| compound | symmetry | case | lab value | method | remark | result |
|---|---|---|---|---|---|---|
| shortite Na2Ca2(CO3)3 | - | - | bulk modulus = 56.6 GPa (single crystal, single-crystal X-ray diffraction to 14 GPa) | r2SCAN+rVV10 | - | bulk modulus 72 GPa |
| chalcopyrite LiGaTe2 | - | - | band gap = 2.41 eV (chalcopyrite, single crystal, 298 K) | HSE06 | - | computed E_gap 2.52 eV |
| SrCa3Ti4O12 | Pm, No. 6 | (021) surface plane | - | r2SCAN | - | surface energy 1.25 J/m² |
| BaAg | Pnma, No. 62 | - | - | RPBE | relaxed again to a volume 9% larger than its try's | Ead of N using RPBE 0.35 eV |
| Cu16Zn7CoSn8S32 | I-4, No. 82 | - | - | r2SCAN | - | max. atomic moment 2.24 μB; saturation magnetization 0.00 T; energy gain of the FM state over the most stable alternative spin configuration -1 meV per magnetic atom |
| NaPb2BiO6 | R3 | (10-10) surface | - | HSE06, as a correction to r2SCAN | - | EA (HSE06) 4.81 eV; HSE06 ionisation potential (IP) for the lowest-energy facet 6.39 eV |
| CaMo2O7 | P2_1, No. 4 | - | - | HSE06 | - | E_f -2.23 eV/atom |
| BaMgNi | P2_1/m, No. 11 | (001) surface plane | - | RPA, on RPBE's structures | - | E_ads^RPA(CO) -0.49 eV |
| PtSc7Hf16N16 | Fmmm | no spin | - | r2SCAN | - | average volume per atom 14.0 Å³ per atom |
| Ti35Sn | P-6m2, No. 187 | single tin impurity atom | - | r2SCAN | - | dopant solution energy -1.00 eV; E_sol(dopant) at the solubility limit 0.38 eV; volume change per dopant atom 3.3 Å³; vacancy–solute binding energy Eb 0.23 eV |
| SmNiSi3 | Cmmm | (131) surface, no spin | - | r2SCAN | - | work function φ 3.90 eV |
| BaLaCuTe3 | Pnma | - | volume = 32.60 Å³/atom (diffraction) | r2SCAN | - | average volume per atom 34.0 Å³ per atom |